Simulation summary

Compound; Space group; System; Method; Remark; Result; lab value
Lu2Ge2O5; P-3m1, no. 164; at p = 2 GPa; GGA-PBEsol; -; directional harmonic mean hole mass ⟨1/m_h*⟩⁻¹ 1.476 mₑ; -
Pb4HgSe5; I4/mmm, no. 139; -; GFN1-xTB (tight binding); -; incompressibility 88 GPa; -
alpha-quartz SiO2; P3_221, no. 154; (0001) in-plane biaxial strain of +0.8%; non-SCC DFTB (tight binding); -; V/N 12.5 Å^3/atom; unstrained SiO2 (P3221): volume 13.03 Å³/atom (diffraction)
ordered CdS0.5Te0.25Se0.25; P1, no. 1; -; SevenNet-0 (machine-learned potential); -; "polycrystalline shear modulus in the Voigt-Reuss-Hill approximation 11.66 GPa; E_VRH 32.01 GPa; highest phonon frequency at q = 0 for the cell used in the calculation 241.4 cm-1; energy difference ΔE with respect to the Pm arrangement having 46% dissimilar-atom pairs 3.922 meV atom⁻¹; Voigt-Reuss-Hill Poisson ratio ν_VRH 0.372; v_L (polycrystal) 3.361 km s⁻¹"; -
Nb3VO8; Cmmm, no. 65; [010] axis strained uniaxially by -3%; r2SCAN meta-GGA; not the ground state; V/N 11.3 Å^3/atom; -
CaSi6N8; Imm2; -; GGA-PBE; -; directional harmonic mean hole mass ⟨1/m_h*⟩⁻¹ 1.538 mₑ; -
Eu3Ni3Sb4; I-43d, no. 220; -; PBE+U; -; V/N 23.5 Å^3/atom; -
anatase HfO2; I4_1/amd, no. 141; -; PBE0; -; theoretical minimum direct band gap 7.142 eV; HfO2 (monoclinic, P21/c): smallest direct gap 5.61 eV (powder, 300 K, diffuse reflectance)
Sm2Cr15Ga2C3; R-3m, no. 166; -; GGA-PBE; -; "cell length a 8.772 angstrom; lattice parameter c 12.69 angstrom"; -
AuPSSe; R3m, no. 160; at p = 3 GPa; GGA-PBEsol; doubtful; "lattice parameter c 22.41 angstrom; mean nearest-neighbor separation 2.337 angstrom"; -
L10 NiFe; P4/mmm; -; GGA-PBE; -; "DOS within ~0.2 eV of E_F 0.636 states/eV per atom; mean Fermi speed 4.843 10⁵ m/s; spin polarization near the Fermi level -51.57 %; maximum spin magnetic moment on a single atom 2.834 Bohr magnetons"; Fe0.5Ni0.5 (alloy, Fm-3m): ordered moment 2.54 μB (single crystal, for Fe, 300 K, disordered, neutron scattering)
Y5Mn2Fe8; I41/a; -; GGA-PBE; -; maximum spin magnetic moment on a single atom 1.880 Bohr magnetons; -
Hg2Zn4Se3Te3; P3m1, no. 156; +2.25% shear deformation between [11-20] and [0001]; GGA-PBEsol; -; lowest zone-center optical phonon frequency (negative if imaginary) 18.92 cm-1; -
La2ScAlO6; P4/mmm, no. 123; at p = 1.5 GPa; optB86b-vdW; -; directional harmonic mean hole mass ⟨1/m_h*⟩⁻¹ 0.756 mₑ; -
ZrO2; P42/nmc; -; rigid-ion Morse (force field); doubtful; ΔE relative to Pca21 17.92 meV atom⁻¹; -
GaBP2; P3m1; +2% uniaxial strain along [0001]; GGA-PBE; -; theoretical minimum direct band gap 1.052 eV; -
Li2TiO3; Immm; -; GGA-PBE; -; V/N 8.8 Å^3/atom; Li2TiO3 (C2/c): volume 8.86 Å³/atom (diffraction)
NaYbS2; R-3m; +2% uniaxial strain along [0001]; HSE06 hybrid DFT; 4f levels left out; theoretical minimum direct band gap 4.258 eV; -
C2SiN4; I-42d; -; GGA-PBEsol; -; V/N 6.9 Å^3/atom; -
zinc blende LiCl; -; -; r2SCAN+D3(BJ); -; ΔH_f -2.13 eV per atom; LiCl (Fm-3m): formation enthalpy -408.6 kJ/mol (298 K)
ordered Ge0.5Si2Sn0.5C2; Imm2, no. 44; -; PET-OMat-S (machine-learned potential); -; lowest zone-center optical phonon frequency (negative if imaginary) 101.4 cm-1; -
ZrNbMn; Imma, no. 74; [001] axis strained uniaxially by +1.6%; PW91; -; magnetic moment per atom 0.00 Bohr magnetons per atom; -
MgNiFe4O8; R3m, no. 160; biaxially strained by -2.4% in the (0001) plane, cell otherwise fixed; r2SCAN meta-GGA; "not the ground state; doubtful"; strain energy E_s 18.33 meV atom⁻¹; -
Mg3CdZn2Se6; P3m1, no. 156; +3.38% shear deformation between [1-100] and [0001]; GGA-PBE; -; electron band mass 0.13 mₑ; -
SnZnO2; P3m1; -; r2SCAN meta-GGA; doubtful; directional harmonic mean hole mass ⟨1/m_h*⟩⁻¹ 0.968 mₑ; -
Mg10TlAl; C2, no. 5; -; GGA-PBE; -; V/N 22.5 Å^3/atom; -
TlSe-type In0.5Ga0.5Se; -; (110) in-plane biaxial strain of +0.75%; DFT-LDA; -; V/N 24.0 Å^3/atom; -
CoNiSi2; Pmn2_1, no. 31; (001) in-plane biaxial strain of -1%; GFN1-xTB (tight binding); -; V/N 12.7 Å^3/atom; -
ordered Sn0.25Ge0.25Si0.5O2; Pmmm, no. 47; (001) in-plane biaxial strain of +3%; rigid-ion Morse (force field); -; "strain energy E_s 32.08 meV atom⁻¹; average in-plane normal stress (+ tensile, − compressive) 17.05 GPa"; -
half-Heusler ScNiSb; -; -; GGA-PBE; -; "cell length a 6.119 angstrom; crystallographic density D_x 6.533 g/cc; mean nearest-neighbor separation 2.650 angstrom"; a = 6.07 Å (X-ray diffraction)
B3Sb2As; Imm2, no. 44; -; PBEsol+D3(BJ); -; electron band mass 0.30 mₑ; -
gahnite (ZnAl2O4); -; [001] axis strained uniaxially by -1.6%; GGA-PBEsol; -; theoretical band gap 3.89 eV; -